- Ge2 Ni1 [Cmce]: DFT (r2SCAN) mean atomic volume 14.8 Å^3/atom
- As1 Li1 S1 Se1 [Cm], under biaxial strain of +0.5% in the (100) plane: DFT-PBEsol mean atomic volume 19.8 Å^3/atom
- Gd2 Mo1 O2 [I4/mmm], ε_[001] = +2%, uniaxial: DFT-PBEsol mean atomic volume 19.2 Å^3/atom
- Rh1 Sn2 [Cmce]: DFT (r2SCAN) mean atomic volume 20.5 Å^3/atom; vs measured: Rh1 Sn2 (I4/mcm): volume 19.37 Å³/atom (diffraction)
- Mo2 Ta3 W3 [Cmm2]: HSEsol mean atomic volume 16.1 Å^3/atom
- hexagonal InGaO3 [P63/mmc]: DFT-PBEsol mean atomic volume 11.5 Å^3/atom; vs measured: volume 11.42 Å³/atom (diffraction)
- Ba4 Bi1 I1 Te2 [I4/mmm]: PET-MAD-S 1.6 (machine-learned potential) mean atomic volume 44.8 Å^3/atom
- RuPtNiAl [F-43m]: hybrid DFT (HSE06) mean atomic volume 13.3 Å^3/atom
- Al [Fm-3m]: DFT-PBEsol mean atomic volume 16.2 Å^3/atom; vs measured: volume 16.60 Å³/atom (diffraction)
- Mg1 Pb3 Sr2 [Cm]: hybrid DFT (HSE06) mean atomic volume 32.7 Å^3/atom
- HfSnSe2Te2 [Cm]: r2SCAN+D3(BJ) mean atomic volume 29.5 Å^3/atom
- C4 Nb1 W2 Zr1 [P2/m]: DFT (r2SCAN) mean atomic volume 11.1 Å^3/atom
- ZrCo6Si6 [P6/mmm]: DFT (r2SCAN) mean atomic volume 11.8 Å^3/atom
- Sr2NiCuP2 [P-6m2]: DFT (r2SCAN) mean atomic volume 20.3 Å^3/atom
- Rh1 Ti1 [P4/mmm], under biaxial strain of -1% in the (001) plane: DFT (r2SCAN) mean atomic volume 14.6 Å^3/atom; vs measured: unstrained Rh1 Ti1 (P4/mmm): volume 14.60 Å³/atom (diffraction)
- gamma-TiAl [P4/mmm]: DFT-PBEsol mean atomic volume 15.8 Å^3/atom